Relaxed structures from a DFT study of Pd on La's site in LaAlO3 (R-3c)

They can include metastable forms and reference structures, such as a clean host or a free molecule. Learned potentials proposed many of the starting structures, and made any amorphous part.

A periodic cell (Al16La15O48Pd, charge -1, atomic moments summing to 1.9 μB), relaxed in r2SCAN with forces of up to 0.20 eV/Å left:
80
Lattice="-5.3688 3.0997 8.7405 -5.3688 -3.0997 -8.7405 0 -6.1993 8.7405" pbc="T T T"
Al -5.353 -3.095 -8.695
Pd -5.367 -3.683 -5.323
Al -8.013 -1.572 -4.394
Al -2.73 -1.567 -4.39
O -6.628 -2.378 -3.419
O -5.172 -4.656 -3.287
O -3.91 -2.237 -3.082
Al -5.361 -3.084 -2.216
O -6.791 -3.928 -1.245
La -5.362 -6.204 -1.056
La -8.04 -1.551 -1.119
O -5.548 -1.552 -1.087
La -2.68 -1.535 -1.104
O -4.11 -3.83 -0.966
O -9.24 -0.832 0.867
O -3.904 -0.813 0.923
O -5.201 -7.68 1.011
O -6.622 -5.454 0.95
O -7.875 -3.1 1.101
La -5.367 -3.11 1.077
O -2.502 -3.095 1.099
O -3.938 -5.363 1.208
O -6.591 -0.73 1.258
O -1.197 -0.736 1.279
Al -5.363 -6.232 2.193
Al -8.062 -1.528 2.172
Al -2.67 -1.525 2.184
O -6.833 -6.916 3.149
O -9.508 -2.393 3.105
O -4.122 -2.351 3.121
O -5.525 -4.618 3.248
La -8.021 -4.675 3.268
La -2.701 -4.683 3.264
O -8.281 0.001 3.267
La -5.368 0.015 3.286
O -2.914 0.012 3.257
O -4.056 -6.814 3.407
O -6.822 -2.271 3.433
O -1.451 -2.287 3.453
Al -5.362 -3.101 4.368
O -9.284 -3.924 5.296
O -3.906 -3.91 5.296
O -6.633 0.706 5.315
La -5.368 -6.264 5.407
La -8.052 -1.525 5.442
O -7.889 -6.22 5.487
O -2.483 -6.201 5.46
O -5.196 -1.566 5.473
La -2.675 -1.526 5.464
O -6.6 -3.86 5.6
O -1.222 -3.841 5.63
O -3.941 0.802 5.59
Al -8.046 -4.655 6.555
Al -2.685 -4.657 6.554
Al -5.367 -0.012 6.552
O -9.509 -5.456 7.484
O -4.146 -5.468 7.464
O -6.795 -0.818 7.51
O -8.219 -3.093 7.623
O -2.852 -3.107 7.645
O -5.536 1.547 7.642
La -5.37 -3.132 7.655
O -6.823 -5.379 7.821
O -1.454 -5.411 7.808
O -4.108 -0.732 7.785
Al -5.363 -6.192 8.733
Al -8.045 -1.556 8.731
Al -2.681 -1.555 8.739
O -6.618 -2.378 9.689
O -5.159 -4.652 9.827
La -5.368 0.011 9.805
La -8.108 -4.682 9.867
La -2.616 -4.673 9.878
O -3.933 -2.272 9.977
Al -5.363 -3.11 10.917
O -6.792 -3.956 11.866
O -5.556 -1.56 12.018
O -4.114 -3.82 12.165
Al -5.367 -0.061 13.131
La -5.363 -3.134 14.199

A periodic cell (Al16La15O48Pd, charge -2, atomic moments summing to 1 μB), relaxed in r2SCAN with forces of up to 0.13 eV/Å left:
80
Lattice="-5.3688 3.0997 8.7405 -5.3688 -3.0997 -8.7405 0 -6.1993 8.7405" pbc="T T T"
Al -5.377 -3.1 -8.711
Pd -5.213 -3.416 -5.449
Al -8.013 -1.569 -4.393
Al -2.708 -1.563 -4.377
O -5.287 -4.577 -3.377
O -4.059 -2.12 -3.185
O -6.828 -2.317 -3.133
Al -5.364 -3.091 -2.22
O -3.933 -3.873 -1.189
La -5.372 -6.2 -1.093
O -6.616 -4.06 -1.116
La -2.672 -1.566 -1.1
La -8.052 -1.546 -1.093
O -5.45 -1.644 -0.972
Al -5.363 -0.004 -0.008
O -5.318 -7.644 0.943
O -2.628 -3.051 0.995
O -7.966 -3.014 0.966
O -1.503 -0.643 0.988
O -4.122 -5.272 1.09
La -5.366 -3.116 1.092
O -6.823 -0.581 1.079
O -6.797 -5.43 1.172
O -9.494 -0.816 1.181
O -4.149 -0.83 1.198
Al -5.374 -6.244 2.203
Al -8.06 -1.554 2.189
Al -2.662 -1.534 2.184
O -3.899 -6.876 3.193
O -6.584 -2.286 3.151
O -1.255 -2.334 3.16
O -6.679 -7.029 3.277
La -8.02 -4.701 3.271
La -2.682 -4.651 3.28
O -9.23 -2.612 3.278
O -3.909 -2.502 3.292
La -5.372 -0.003 3.273
O -5.428 -4.702 3.364
O -8.077 -0.081 3.385
O -2.835 -0.061 3.353
Al -10.732 -3.099 4.362
Al -5.364 -3.101 4.371
La -5.374 -6.27 5.403
O -8.012 -6.127 5.379
O -2.578 -6.12 5.352
O -6.834 -3.686 5.443
La -8.093 -1.525 5.426
O -5.291 -1.488 5.359
La -2.627 -1.504 5.407
O -1.455 -3.676 5.464
O -4.109 0.93 5.456
O -9.518 -3.908 5.588
O -4.142 -3.927 5.575
O -6.782 0.746 5.554
Al -2.683 -4.656 6.558
Al -8.049 -4.649 6.56
Al -5.354 -0.018 6.55
O -6.581 -5.4 7.513
O -1.217 -5.397 7.518
O -3.92 -0.767 7.533
O -3.907 -5.631 7.648
La -5.357 -3.115 7.643
O -6.609 -0.951 7.648
O -9.282 -5.597 7.67
O -5.414 1.47 7.734
O -8.112 -3.189 7.757
O -2.767 -3.2 7.775
Al -8.047 -1.571 8.74
Al -2.686 -1.554 8.731
O -5.27 -4.575 9.716
O -4.131 -2.125 9.843
La -8.124 -4.684 9.886
La -2.624 -4.683 9.889
O -6.808 -2.363 9.934
La -5.37 0.05 9.864
Al -5.373 -3.104 10.919
O -3.952 -3.846 11.926
O -6.617 -4.062 12.002
O -5.466 -1.64 12.139
La -5.361 -3.117 14.203

A periodic cell (Al16La15O48Pd, charge -2, atomic moments summing to 1 μB), relaxed in r2SCAN:
80
Lattice="-5.3688 3.0997 8.7405 -5.3688 -3.0997 -8.7405 0 -6.1993 8.7405" pbc="T T T"
Al -5.367 -3.101 -8.72
Pd -5.463 -3.309 -5.461
Al -8.024 -1.565 -4.389
O -5.185 -4.712 -3.189
O -6.795 -2.436 -3.245
O -4.029 -2.191 -3.187
Al -5.357 -3.106 -2.211
La -5.371 -6.199 -1.094
O -6.646 -4.006 -1.103
La -8.047 -1.555 -1.094
O -5.533 -1.555 -1.091
La -2.671 -1.561 -1.095
O -3.96 -3.737 -1.041
Al -5.356 -0.006 -0.004
O -5.228 -7.697 1.003
O -9.429 -0.918 1.04
O -1.468 -0.66 1.003
O -6.774 -5.535 1.074
O -4.084 -5.296 1.121
O -7.885 -3.093 1.084
La -5.373 -3.12 1.092
O -2.484 -3.126 1.12
O -4.11 -0.956 1.088
O -6.773 -0.637 1.088
Al -5.374 -6.246 2.194
Al -8.066 -1.54 2.198
Al -2.664 -1.534 2.183
O -6.708 -7.019 3.252
O -3.949 -6.843 3.283
La -8.025 -4.678 3.279
O -5.508 -4.658 3.282
La -2.692 -4.675 3.277
O -9.262 -2.533 3.282
O -3.909 -2.487 3.288
O -6.598 -2.209 3.259
O -1.229 -2.132 3.281
O -8.096 -0.021 3.289
La -5.394 0.005 3.271
O -2.926 0.01 3.26
Al -10.722 -3.085 4.367
Al -5.356 -3.109 4.377
Al -8.077 1.515 4.356
La -5.368 -6.289 5.413
O -2.518 -6.2 5.438
O -9.488 -4.051 5.447
O -1.442 -3.725 5.437
La -8.095 -1.521 5.417
La -2.634 -1.513 5.423
O -7.88 -6.197 5.471
O -4.124 -4.041 5.473
O -6.803 -3.713 5.463
O -5.179 -1.553 5.455
O -6.752 0.65 5.456
O -4.079 0.908 5.475
Al -2.691 -4.658 6.547
Al -8.052 -4.649 6.554
Al -5.355 -0.012 6.554
O -9.314 -5.573 7.633
O -3.936 -5.59 7.643
O -1.254 -5.297 7.608
O -8.239 -3.105 7.638
La -5.363 -3.106 7.646
O -6.64 -0.924 7.627
O -5.512 1.539 7.642
O -6.622 -5.274 7.654
O -2.847 -3.113 7.653
O -3.953 -0.65 7.655
Al -8.044 -1.568 8.742
Al -2.687 -1.551 8.737
O -5.159 -4.661 9.836
O -6.781 -2.505 9.798
O -4.098 -2.175 9.846
La -8.116 -4.702 9.874
La -2.622 -4.68 9.873
La -5.349 0.054 9.866
Al -5.37 -3.101 10.914
O -6.648 -4.002 11.996
O -5.565 -1.531 11.993
O -3.983 -3.722 12.051
La -5.369 -3.122 14.2

A periodic cell (Al40La39O120Pd, charge -1, atomic moments summing to 1.9 μB), relaxed in r2SCAN:
200
Lattice="-2.6844 -4.6495 13.1107 8.0532 7.7492 8.7405 -13.4219 1.5498 4.3702" pbc="T T T"
Al -0.025 0.008 0.021
La -5.369 0.007 3.267
O -2.897 -0.013 3.287
O -1.311 2.26 3.271
O 1.45 2.498 3.258
Al -2.651 1.533 4.346
Al -8.063 1.554 4.365
La -2.651 -1.496 5.418
La -0.018 3.03 5.398
La -5.352 3.093 5.446
O -2.569 3.125 5.437
O 2.854 3.124 5.43
O -6.809 0.644 5.477
O -9.492 0.939 5.458
O -4.124 0.922 5.452
O -1.471 0.706 5.56
O 1.31 0.965 5.561
Al -10.7 0 6.529
Al -5.367 -0.004 6.545
Al -0.004 0.018 6.523
Al 2.674 4.642 6.546
O -1.25 -0.952 7.633
O -6.623 -0.929 7.643
O -3.937 -0.651 7.615
O -9.309 -0.648 7.616
Pd -13.084 0.952 7.643
La -8.042 1.56 7.643
La -2.683 1.551 7.632
O -9.315 3.704 7.638
O -3.951 3.732 7.647
O 1.425 3.717 7.643
O -6.635 3.996 7.63
O -1.263 3.987 7.619
O 4.109 3.995 7.625
La 5.366 6.203 7.648
O -10.899 1.529 7.677
O -5.524 1.536 7.66
O -0.153 1.515 7.705
O 2.524 6.18 7.661
Al -2.689 -1.552 8.726
Al -10.776 3.096 8.738
Al -5.372 3.101 8.736
Al -0.004 3.096 8.731
O 6.553 7.091 9.726
O -1.438 -2.456 9.85
O -4.127 -2.164 9.819
O -13.288 0.033 9.78
La -10.737 0.023 9.848
O -7.906 0.014 9.803
La -5.371 0.001 9.825
O -2.529 0.02 9.793
La -0.007 -0.004 9.819
O -9.471 2.201 9.838
O -6.796 2.472 9.83
O -1.433 2.487 9.842
La -8.069 4.646 9.827
La -2.69 4.645 9.826
O -5.225 4.664 9.81
O 0.147 4.667 9.799
La 2.687 4.651 9.827
O 1.237 7.131 9.82
O -4.119 2.207 9.85
O 1.248 2.207 9.861
O -1.443 6.847 9.853
O 3.909 6.833 9.853
Al -8.055 1.547 10.92
Al -2.688 1.549 10.919
Al 2.675 1.544 10.919
Al -5.372 6.197 10.918
Al -0.004 6.197 10.917
Al 5.38 6.225 10.917
O -3.932 -3.764 11.95
La -13.428 -1.553 12.035
O -10.892 -1.576 12.041
La -8.042 -1.56 12.023
O -5.519 -1.57 12.037
La -2.694 -1.555 12.019
O -0.159 -1.571 12.035
O -9.317 0.619 12.007
O -3.95 0.623 11.998
O 1.423 0.62 12.015
O -12.006 0.863 11.989
O -6.63 0.89 11.991
O -1.261 0.897 11.993
La -10.752 3.097 12.008
O -8.204 3.08 12.035
La -5.373 3.092 12.014
O -2.846 3.081 12.042
La -0.004 3.091 12.008
O 2.533 3.082 12.036
O -6.626 5.276 12.02
O -1.255 5.263 12.013
O 4.125 5.263 12.018
O -3.939 5.54 11.987
O 1.43 5.545 11.987
O -5.496 7.726 12.035
La -2.693 7.746 11.994
O -0.167 7.729 12.037
Al -10.743 -0.007 13.108
Al -5.374 -0.003 13.106
Al -0.007 -0.01 13.106
Al -8.062 4.645 13.105
Al -2.691 4.647 13.107
Al 2.69 4.65 13.106
O -2.57 -3.027 14.094
O -7.904 -3.084 14.171
O -9.487 -0.899 14.217
O -4.115 -0.865 14.216
O -12.173 -0.632 14.203
O -6.806 -0.613 14.201
O -1.43 -0.623 14.201
La -8.061 1.548 14.202
La -2.695 1.523 14.199
La 2.677 1.545 14.2
O -10.599 1.56 14.174
O -5.225 1.578 14.163
O 0.145 1.564 14.175
O 3.925 3.737 14.223
O -6.803 3.755 14.22
O -1.44 3.753 14.225
O -9.484 4.017 14.206
O -4.122 4.044 14.207
O 1.247 4.027 14.192
O -7.916 6.199 14.188
La -5.399 6.211 14.181
O -2.537 6.225 14.171
La 0.01 6.194 14.189
O 2.834 6.209 14.176
O -4.129 8.42 14.241
La -5.31 -3.123 14.255
Al -13.429 -1.554 15.303
Al -8.056 -1.553 15.288
Al -2.695 -1.593 15.307
Al -5.376 3.099 15.289
Al -0.001 3.099 15.288
O -6.623 7.097 16.349
O -14.673 -2.497 16.388
O -9.322 -2.48 16.374
O -11.996 -2.205 16.361
O -6.648 -2.204 16.369
La -10.748 -0.013 16.392
O -8.217 -0.018 16.407
La -5.359 -0.031 16.379
O -2.828 0.001 16.395
La -0.013 -0.004 16.384
O -6.633 2.171 16.376
O -1.263 2.191 16.386
O -9.317 2.443 16.363
O 1.429 2.45 16.354
O -3.944 2.451 16.361
La -8.075 4.639 16.378
O -5.53 4.633 16.412
La -2.668 4.61 16.38
O -0.154 4.638 16.402
O 5.207 4.624 16.412
La 2.694 4.653 16.377
O -3.942 6.818 16.382
Al -8.058 1.546 17.474
Al -2.689 1.54 17.478
Al 2.677 1.548 17.474
Al -5.396 6.162 17.498
Al -0.006 6.201 17.476
O -10.572 -1.538 18.546
O -7.907 3.118 18.541
O -2.543 3.119 18.541
O 2.824 3.119 18.531
La -13.496 -1.557 18.608
O -12.174 0.642 18.586
O -1.438 0.649 18.588
O -6.808 0.663 18.594
O -9.489 0.93 18.573
O -4.123 0.93 18.567
O 1.246 0.932 18.566
La -5.381 3.082 18.57
La 0.001 3.098 18.572
O -4.129 5.307 18.594
O 1.243 5.301 18.594
O -6.814 5.588 18.57
O -1.446 5.582 18.56
Al -10.749 -0.009 19.657
Al -5.372 -0.005 19.658
Al -2.689 4.649 19.661
Al 2.679 4.647 19.663
Al -8.061 4.653 19.66
La -8.06 1.543 20.75
La -2.684 1.529 20.744
O 1.426 3.713 20.748
O -6.623 3.995 20.724
O -1.252 3.995 20.722
O -10.898 1.528 20.777
O -5.52 1.531 20.773
O -9.311 3.712 20.751
O -3.939 3.713 20.751
Al -5.373 3.095 21.839
Al 0 3.1 21.848
O -6.803 2.472 22.93
La -8.066 4.649 22.949
La -2.687 4.649 22.937
O -5.223 4.66 22.915
O -9.489 2.204 22.963

A periodic cell (Al40La39O120Pd, charge +1), relaxed in r2SCAN:
200
Lattice="-2.6844 -4.6495 13.1107 8.0532 7.7492 8.7405 -13.4219 1.5498 4.3702" pbc="T T T"
La -5.373 0.031 3.277
O -2.897 0.006 3.295
O -1.311 2.271 3.281
O 1.439 2.518 3.271
Al -2.657 1.549 4.355
Al -8.072 1.575 4.375
La -2.7 -1.455 5.447
La -5.352 3.111 5.446
O -2.587 3.144 5.439
La -0.038 3.069 5.408
O 2.876 3.147 5.435
O -6.835 0.668 5.505
O -4.139 0.932 5.454
O -9.543 0.999 5.477
O -1.482 0.737 5.58
O 1.294 1.027 5.584
Al -10.643 -0.001 6.512
Al -0.007 0.064 6.527
Al -5.375 0.01 6.553
Al 2.674 4.66 6.556
O -1.23 -0.99 7.587
O -3.933 -0.653 7.604
O -9.326 -0.624 7.627
La -2.694 1.576 7.641
O -9.355 3.654 7.613
O 1.418 3.726 7.642
O -3.965 3.755 7.65
O -6.658 3.981 7.64
O -1.273 3.984 7.627
O -6.627 -0.909 7.658
Pd -12.984 0.787 7.651
O -11.06 1.495 7.733
O -5.507 1.543 7.676
O -0.158 1.509 7.738
La -7.99 1.586 7.661
O 4.104 4.01 7.652
O 2.521 6.19 7.675
La 5.356 6.217 7.651
Al -8.053 -1.537 8.745
Al -2.69 -1.549 8.728
Al -5.371 3.116 8.744
Al -0.008 3.108 8.74
Al -10.797 3.132 8.765
O -13.264 0.16 9.607
O 6.514 7.138 9.717
O -4.133 -2.141 9.824
O -7.923 0.02 9.816
La -5.37 0.008 9.836
O -2.521 0.035 9.769
La -0.008 0.013 9.832
O -9.486 2.195 9.819
O -6.792 2.473 9.84
La -2.689 4.648 9.826
La -8.063 4.663 9.841
O -5.243 4.681 9.808
O 0.138 4.686 9.802
La 2.676 4.658 9.83
O 1.225 7.15 9.83
O -1.444 -2.447 9.881
La -10.671 0.011 9.917
O -4.112 2.232 9.858
O 1.253 2.235 9.871
O -1.429 2.503 9.858
O 3.886 6.834 9.876
O -1.451 6.87 9.872
Al -5.373 -3.088 10.928
Al -8.054 1.559 10.926
Al -2.683 1.56 10.919
Al 2.665 1.551 10.923
Al -5.37 6.206 10.921
Al 0.001 6.208 10.925
Al 5.368 6.264 10.908
O -3.919 -3.762 11.931
O -12.014 0.835 11.942
La -2.674 7.742 11.945
La -8.031 -1.561 12.041
La -2.705 -1.534 12.022
O -9.323 0.634 12.013
O -3.956 0.638 11.992
O 1.41 0.638 12.018
O -6.637 0.898 11.999
O -1.268 0.888 11.99
La -10.76 3.115 12.02
O -8.216 3.096 12.025
La -5.362 3.087 12.008
La -0.001 3.099 12.012
O 2.559 3.095 12.042
O -6.63 5.288 12.025
O -1.248 5.28 12.03
O -3.938 5.526 11.979
O 1.453 5.552 11.982
La -13.425 -1.571 12.101
O -10.871 -1.573 12.057
O -5.511 -1.562 12.052
O -0.154 -1.57 12.059
O -2.83 3.083 12.059
O 4.194 5.27 12.058
O -5.454 7.72 12.098
O -0.164 7.733 12.068
Al -2.743 -4.612 13.145
Al -10.749 0.001 13.119
Al -5.377 0.01 13.113
Al -0.011 0.01 13.113
Al -8.068 4.65 13.113
Al -2.688 4.654 13.11
Al 2.701 4.658 13.116
O -2.593 -3.001 14.095
La -5.418 6.149 14.126
La -10.728 -3.085 14.211
O -7.918 -3.07 14.177
O -9.49 -0.869 14.236
O -4.115 -0.839 14.226
O -12.185 -0.623 14.202
O -6.809 -0.606 14.208
O -1.427 -0.613 14.211
La -2.695 1.527 14.199
O -10.629 1.578 14.159
La -8.064 1.551 14.199
O -5.226 1.589 14.167
O 0.123 1.586 14.176
La 2.668 1.555 14.214
O -6.795 3.768 14.212
O -1.441 3.796 14.246
O 3.914 3.754 14.249
O -9.478 4.016 14.215
O -4.112 4.045 14.221
O 1.244 4.035 14.189
O -7.897 6.21 14.225
La 0.037 6.191 14.184
O 2.807 6.226 14.179
O -2.583 6.267 14.167
La -5.326 -3.087 14.264
O -4.247 8.467 14.434
Al -2.701 -1.575 15.315
Al -13.428 -1.548 15.328
Al -8.06 -1.54 15.3
Al -5.382 3.105 15.292
Al 0.004 3.111 15.289
O -6.504 7.224 16.311
O -9.322 -2.471 16.386
O -11.986 -2.201 16.351
O -6.648 -2.194 16.371
La -10.747 0.003 16.403
O -8.211 -0.008 16.425
La -5.368 -0.013 16.382
O -2.83 0.02 16.401
La -0.022 0.024 16.4
O -6.645 2.195 16.375
O -1.284 2.234 16.393
O -9.334 2.429 16.364
O 1.42 2.443 16.354
O -3.962 2.463 16.377
La -2.627 4.548 16.388
La -8.117 4.604 16.376
O 5.203 4.614 16.443
O -5.542 4.668 16.408
O -0.142 4.655 16.406
La 2.685 4.657 16.393
O -3.968 6.871 16.39
O -14.65 -2.521 16.458
Al -2.696 1.547 17.49
Al -8.062 1.558 17.483
Al 2.672 1.556 17.487
Al -5.419 6.115 17.531
O -10.579 -1.512 18.538
O -2.566 3.139 18.542
O 2.813 3.14 18.528
O -7.907 3.151 18.529
La -13.505 -1.488 18.599
O -12.17 0.678 18.604
O -6.8 0.699 18.602
O -1.433 0.672 18.59
O -4.119 0.933 18.58
O -9.483 0.95 18.601
O 1.25 0.952 18.589
La -5.383 3.061 18.587
La 0.007 3.108 18.595
O 1.239 5.319 18.611
O -4.136 5.366 18.61
O -1.446 5.577 18.557
O -6.833 5.661 18.569
Al -10.756 -0.004 19.667
Al -5.377 0.006 19.668
Al -8.071 4.668 19.668
Al -2.689 4.656 19.673
O -6.623 4.001 20.712
O -1.251 3.997 20.722
O -10.907 1.511 20.815
La -8.069 1.545 20.756
O -5.515 1.542 20.782
La -2.682 1.539 20.758
O -9.317 3.703 20.756
O -3.947 3.735 20.759
O 1.43 3.724 20.763
Al -5.378 3.101 21.84
Al -0.006 3.108 21.859
O -6.807 2.484 22.938
O -5.244 4.673 22.922
O -9.486 2.24 22.996
La -8.08 4.654 22.952

A periodic cell (Al40La39O120Pd, charge -3), relaxed in r2SCAN:
200
Lattice="-2.6844 -4.6495 13.1107 8.0532 7.7492 8.7405 -13.4219 1.5498 4.3702" pbc="T T T"
Al -0.001 0.001 0.03
La -5.369 0.002 3.278
O -2.911 0 3.276
Pd 0.002 -0.013 3.273
O 1.456 2.514 3.275
Al -8.057 1.55 4.371
Al -2.654 1.538 4.359
La -2.595 -1.502 5.394
La -0.001 3 5.392
O -6.78 0.631 5.453
O -9.445 0.886 5.455
O -4.109 0.917 5.463
O -7.879 3.093 5.468
La -5.353 3.087 5.458
O -2.555 3.113 5.473
O 2.85 3.105 5.455
O -1.465 0.709 5.568
O 1.348 0.921 5.574
Al 0.002 -0.001 6.524
Al 2.675 4.641 6.548
Al -10.76 0.017 6.566
Al -5.357 -0.004 6.551
O -6.625 -0.919 7.644
O -9.302 -0.666 7.634
O -10.721 1.547 7.65
La -8.081 1.548 7.647
La -2.676 1.549 7.638
O -5.521 1.551 7.649
O -1.262 4.013 7.649
O 4.104 4.003 7.636
O -1.265 -0.899 7.666
O -3.95 -0.632 7.656
O -0.147 1.545 7.676
O -3.95 3.748 7.657
O 1.429 3.734 7.656
O -9.303 3.762 7.662
O -6.628 4.02 7.652
La 5.377 6.197 7.656
Al -8.057 -1.549 8.744
Al -2.684 -1.545 8.731
Al -10.761 3.078 8.732
Al -5.369 3.1 8.742
Al 0.007 3.1 8.736
O 6.583 7.046 9.723
O -1.418 -2.461 9.823
O -4.109 -2.181 9.828
O -7.876 0.004 9.828
La -5.362 0.007 9.831
O -2.524 0.009 9.832
La -0.001 -0.004 9.816
La -10.817 0.051 9.766
O -9.446 2.209 9.847
O -4.108 2.197 9.842
O 1.261 2.185 9.847
O -6.781 2.467 9.841
O -1.42 2.475 9.844
La -8.068 4.638 9.828
La -2.688 4.65 9.833
O 0.168 4.65 9.831
O -5.208 4.651 9.836
La 2.703 4.656 9.837
O -1.417 6.823 9.818
O 3.937 6.834 9.831
O 1.262 7.115 9.827
O -13.292 -0.078 9.94
Al -5.37 -3.1 10.93
Al -8.053 1.547 10.927
Al -2.686 1.554 10.927
Al -5.369 6.199 10.932
Al 0 6.198 10.921
Al 5.397 6.212 10.933
O -3.951 -3.748 11.991
O -10.903 -1.559 12.03
La -2.686 -1.558 12.024
La -13.426 -1.541 12.01
La -8.052 -1.548 12.019
O -5.532 -1.548 12.017
O -0.167 -1.545 12.01
O -9.313 0.633 12.018
O -3.952 0.643 12.009
O 1.426 0.629 12.021
O -12.009 0.903 12.047
O -6.632 0.911 12.019
O -1.262 0.92 12.022
La -10.739 3.095 12.011
O -8.198 3.096 12.032
La -5.372 3.115 12.034
O -2.849 3.101 12.023
La 0 3.101 12.019
O 2.515 3.096 12.025
O -6.632 5.289 12.018
O -1.264 5.28 12.012
O 4.076 5.29 11.999
O -3.942 5.559 12.01
O 1.412 5.561 12.02
O -0.16 7.748 12.006
O -5.516 7.754 11.992
La -2.692 7.754 12.026
Al -10.736 -0.005 13.106
Al -5.37 -0.001 13.11
Al 0.002 -0.012 13.112
Al -8.05 4.652 13.113
Al -2.694 4.653 13.117
Al 2.689 4.658 13.112
O -2.558 -3.022 14.092
O -4.02 8.377 14.093
O -7.88 -3.097 14.199
O -9.471 -0.919 14.196
O -4.098 -0.876 14.19
O -12.151 -0.642 14.22
O -6.792 -0.622 14.211
O -1.418 -0.625 14.206
O -10.571 1.545 14.21
La -2.685 1.53 14.21
La 2.692 1.549 14.199
La -8.052 1.554 14.212
O -5.21 1.565 14.193
O 0.173 1.553 14.198
O -6.795 3.74 14.213
O -1.419 3.73 14.202
O 3.946 3.728 14.199
O -9.476 4.013 14.21
O -4.111 4.027 14.206
O 1.264 4.023 14.205
O -7.927 6.193 14.189
O -2.512 6.191 14.204
La -0.013 6.212 14.209
O 2.862 6.198 14.203
La -5.282 -3.144 14.269
La -5.374 6.296 14.273
Al -8.049 -1.554 15.292
Al -2.688 -1.583 15.305
Al -13.424 -1.549 15.305
Al -10.735 3.097 15.3
Al -5.365 3.107 15.296
Al 0.007 3.101 15.296
O -14.698 -2.456 16.36
O -9.333 -2.46 16.376
O -4.035 -2.314 16.385
O -12.009 -2.19 16.399
O -6.663 -2.191 16.405
La -10.751 -0.015 16.397
O -8.225 -0.001 16.388
La -5.349 -0.026 16.388
O -2.821 0.017 16.375
La 0.003 -0.005 16.386
O -6.633 2.186 16.387
O -1.248 2.187 16.392
O -9.32 2.459 16.393
O -3.937 2.454 16.382
O 1.436 2.472 16.379
O -5.508 4.625 16.408
La -2.683 4.647 16.389
O -0.151 4.642 16.395
O 5.21 4.65 16.387
La -8.035 4.677 16.387
La 2.702 4.663 16.377
O -3.911 6.776 16.386
O -6.718 6.961 16.389
Al -8.053 1.549 17.478
Al -2.678 1.539 17.483
Al 2.687 1.552 17.476
Al -5.37 6.229 17.472
La -13.504 -1.607 18.642
O -12.162 0.622 18.57
O -6.8 0.638 18.577
O -1.43 0.624 18.576
O -9.48 0.913 18.571
O -4.112 0.923 18.57
O 1.255 0.918 18.56
O -7.897 3.091 18.581
La -5.371 3.115 18.562
O -2.512 3.095 18.575
La 0.004 3.099 18.572
O 2.842 3.103 18.56
O -4.099 5.273 18.571
O 1.261 5.286 18.575
O -6.781 5.529 18.587
O -1.421 5.573 18.578
Al -10.742 -0.005 19.662
Al -5.365 0.001 19.663
Al -8.049 4.653 19.667
Al -2.681 4.659 19.663
La -2.678 1.536 20.744
O -10.887 1.56 20.748
O 1.418 3.727 20.743
La -8.052 1.55 20.757
O -5.528 1.548 20.756
O -0.163 1.548 20.754
O -9.311 3.737 20.756
O -3.942 3.727 20.754
O -6.631 4.005 20.765
O -1.257 4.019 20.758
Al -5.365 3.096 21.848
Al 0.01 3.107 21.851
O -9.476 2.183 22.937
O -6.788 2.454 22.934
O -5.2 4.641 22.948
La -2.686 4.649 22.942
La -8.051 4.65 22.96
